DFT results

| Compound | Space group | Theory | Cell volume per atom [Å3/atom] | measured |
|---|---|---|---|---|
| trigonal Ni2Ga3 | P-3m1 | r2SCAN | 13.6 | volume 13.89 Å³/atom (diffraction) |
| rhombohedral Fe3Co2Al3 | R3m | r2SCAN | 11.6 | - |
| rhombohedral ScHfN | R3m | LDA | 14.4 | - |
| ZnBeTeSe | R3m | HSE06+D3 | 21.7 | - |